Computed values

KSbSe2 (P-1, #2) by vdW-DF3-opt2 -> average volume per atom 30 A^3/atom [observed: volume = 30.48 Å³/atom (diffraction)]
CsCuZrS3 (Cmcm, #63) by r2SCAN meta-GGA -> average volume per atom 24 A^3/atom
chalcopyrite CuAlS2 (I-42d) by rev-vdW-DF2 -> average volume per atom 19 A^3/atom [observed: volume = 18.38 Å³/atom (diffraction)]
Ag2Mo2O7 (P-1) by PBE+U (remark: it relaxed far from the starting structure) -> average volume per atom 15 A^3/atom [observed: volume = 13.37 Å³/atom (diffraction)]
alpha-beryllium dichloride (Ibam, #72) by BLYP (remark: it relaxed far from the starting structure) -> average volume per atom 76 A^3/atom [observed: volume = 22.58 Å³/atom (diffraction)]
Tl2Te (dithallium telluride) (C2/c, #15) by AM05 -> average volume per atom 33 A^3/atom [observed: volume = 32.68 Å³/atom (293 K, diffraction)]
rock-salt strontium monoselenide by optB88-vdW -> average volume per atom 31 A^3/atom [observed: volume = 30.23 Å³/atom (diffraction)]
Ag2MoI4O14 (C2/c, #15) by DFT (PBE) -> average volume per atom 16 A^3/atom [observed: volume = 14.80 Å³/atom (293 K, diffraction)]
Ag3CuS2 (I4_1/amd, #141) by OFR2 -> average volume per atom 18 A^3/atom [observed: volume = 18.41 Å³/atom (diffraction)]
thiospinel zinc thiochromite by PBEsol, at 300 K with vibrations, on the crystal relaxed again in that -> average volume per atom 17 A^3/atom [observed: volume = 17.78 Å³/atom (diffraction)]
Ba2YCu4O8 (Y-124) (Cmmm, #65) by revPBE+D3 -> average volume per atom 13 A^3/atom [observed: volume = 13.42 Å³/atom (11 K, diffraction)]
Na2Ta4O11 (R-3c) by HSEsol -> average volume per atom 12 A^3/atom [observed: volume = 11.92 Å³/atom (293 K, diffraction)]
alpha-Ce3Al by r2SCAN meta-GGA -> average volume per atom 26 A^3/atom [observed: volume = 29.27 Å³/atom (diffraction)]
perovskite YTiO3 (Pnma) by PBEsol, at 300 K with vibrations, on the crystal relaxed again in that -> average volume per atom 11 A^3/atom [observed: volume = 11.47 Å³/atom (127 K, diffraction)]
Heusler Ni2TiGa (Fm-3m, #225) by PBE+D3 -> average volume per atom 12 A^3/atom [observed: volume = 12.71 Å³/atom (diffraction)]
cubic cesium lead trichloride (Pm-3m, #221), geometry from r2SCAN plus rVV10 nonlocal correlation by AFQMC (remark: in a supercell of 5 atoms, carried to the infinite crystal by the RPA) -> average volume per atom 35 A^3/atom [observed: volume = 35.22 Å³/atom (diffraction)]